We ran DFT (LDA) on antimony-site zinc (Zn_Sb) in BiSbSeTe₂ [R3m] (1/7 substitution) and found that its computed widest gap near the Fermi level is 0.304 eV and its computed gap between filled and empty levels is 0.000 eV.

When the neutral cadmium self-interstitial (Cdᵢ) in ordered Mg₀.₇₅Cd₀.₂₅Te [P-43m] (simulation box of 32 atoms) is calculated with HSE06@PBE, the computed widest gap near the Fermi level is 1.074 eV and the computed gap between filled and empty levels is 0.970 eV. Experimentally, Mg0.75Cd0.25Te (alloy, F-43m) has a band gap of 2.8 eV (film).

We ran DFT-PBE on neutral oxygen in an interstitial position (Oᵢ) in CdS [I-4m2] (biaxially strained by +2% in the (001) plane, cell of 32 atoms) and found that its computed widest gap near the Fermi level is 0.708 eV and its computed gap between filled and empty levels is 0.708 eV. Experimentally, undoped CdS (hexagonal (greenockite)) has a band gap of 2.42 eV (direct).

We ran HSE06@PBE on willemite-II Si₃N₄ and found that its computed widest gap near the Fermi level is 5.558 eV and its computed gap between filled and empty levels is 5.558 eV. Measurements on Si3N4 (cubic spinel, Fd-3m) find a band gap of 4.8 eV (powder, soft X-ray absorption and emission spectroscopy).

When fluorite SrF₂ [Fm-3m] is calculated with HSE06@PBE, the computed widest gap near the Fermi level is 9.390 eV and the computed gap between filled and empty levels is 9.390 eV.

We ran PBE+D4 on LiAlS₂ [P3m1] and found that its computed widest gap near the Fermi level is 1.508 eV and its computed gap between filled and empty levels is 1.508 eV.

We ran DFT-HSE06 on Na3AlP2 [C2/c] and found that its computed widest gap near the Fermi level is 2.234 eV and its computed gap between filled and empty levels is 2.234 eV.

When a neutral germanium-on-silicon antisite (Ge_Si) (site 2 of 2) in ordered Si₀.₇₅Ge₀.₂₅O₂ [C2] (simulation box of 24 atoms) is calculated with HSE06@PBE, the computed widest gap near the Fermi level is 6.159 eV and the computed gap between filled and empty levels is 6.159 eV.

We ran DFT-PBE on a neutral Al vacancy (site 2 of 2) in PbAl2SnO6 [R3] (40-atom cell) (remark: doubtful: the moment doesn't fit the electron count, so bands are partly filled on this k-mesh) and found that its computed widest gap near the Fermi level is 1.223 eV and its computed gap between filled and empty levels is 0.000 eV.

We ran DFT-PBEsol on Sr substituting for K (10-fold site) in K3ZnH5 [I4/mcm] (1 in 12) and found that its computed widest gap near the Fermi level is 3.268 eV and its computed gap between filled and empty levels is 0.000 eV.

We ran optB88-vdW on hafnium-site zirconium (Zr_Hf) (site 4 of 5) in HfSSe [P3m1] (1/15 substitution) and found that its computed widest gap near the Fermi level is 0.241 eV and its computed gap between filled and empty levels is 0.241 eV.

When a neutral O vacancy (site 3 of 4) in Ba2Hf7O16 [R-3] (25-atom cell) is calculated with HSE06@PBE, the computed widest gap near the Fermi level is 3.146 eV and the computed gap between filled and empty levels is 1.851 eV.

We ran DFT-PBEsol on cadmium-site indium (In_Cd) in perovskite CsCdF₃ (1/7 substitution) and found that its computed widest gap near the Fermi level is 2.958 eV and its computed gap between filled and empty levels is 0.000 eV.

When a neutral Al-on-In antisite in In2AlGaP3As [Amm2] (32-atom cell) is calculated with DFT-r2SCAN, the computed widest gap near the Fermi level is 1.210 eV and the computed gap between filled and empty levels is 1.210 eV.

When neutral copper in an interstitial position (Cuᵢ) in low cristobalite (SiO₂) (simulation box of 24 atoms) is calculated with DFT-HSE06 (remark: doubtful), the computed widest gap near the Fermi level is 2.329 eV. Experimentally, undoped SiO2 (phase not stated) has a band gap of 9.0 eV (300 K).

We ran DFT-r2SCAN on a neutral fluorine-site vacancy (V_F) in KRbAgAlF₆ [F-43m] (simulation box of 40 atoms) and found that its computed widest gap near the Fermi level is 1.974 eV and its computed gap between filled and empty levels is 0.843 eV.

When MnFeV₂O₇ [C2] is calculated with r²SCAN+rVV10, the computed widest gap near the Fermi level is 0.549 eV and the computed gap between filled and empty levels is 0.067 eV.

When a free-standing 2D crystal of GaTe is calculated with DFT-PBE, the computed widest gap near the Fermi level is 1.500 eV and the computed gap between filled and empty levels is 1.500 eV.

When a neutral In interstitial in CuPt-ordered GaInAs2 [R3m] (28-atom cell) is calculated with DFT-r2SCAN, the computed widest gap near the Fermi level is 0.292 eV and the computed gap between filled and empty levels is 0.000 eV. In experiments on Ga0.5In0.5As (alloy), the band gap is 0.8 eV (polycrystal, 100 K, direct, n = 5e16 to 2.5e18 cm-3, photoconductivity).

We ran PBE0 on rutile (TiO₂) and found that its computed widest gap near the Fermi level is 4.114 eV and its computed gap between filled and empty levels is 4.114 eV. When TiO2 (P42/mnm) is measured, the band gap is 3.0 eV (rutile, bulk).

We ran DFT (LDA) on TiSn3S8 [R-3m] and found that its computed widest gap near the Fermi level is 0.368 eV and its computed gap between filled and empty levels is 0.368 eV.

We ran DFT-HSE06 on Al₄BAs₅ [Cm] and found that its computed widest gap near the Fermi level is 1.120 eV and its computed gap between filled and empty levels is 1.120 eV.

We ran optB88-vdW on a neutral sulfur-site vacancy (V_S) (next to 1 Cd and 3 Mg) in ordered Mg₀.₅Cd₀.₅S [P3m1] (simulation box of 36 atoms) and found that its computed widest gap near the Fermi level is 2.124 eV and its computed gap between filled and empty levels is 2.124 eV.

We ran DFT-HSE06 on selenium-site bromine (Br_Se) (6-fold site) in a sheet of Sb₄SSe₂Te₃ (1/4 substitution) (remark: doubtful) and found that its computed widest gap near the Fermi level is 0.633 eV, its net spin moment of the cell is 0.000 μB and its largest spin moment on one atom is 0.000 μB.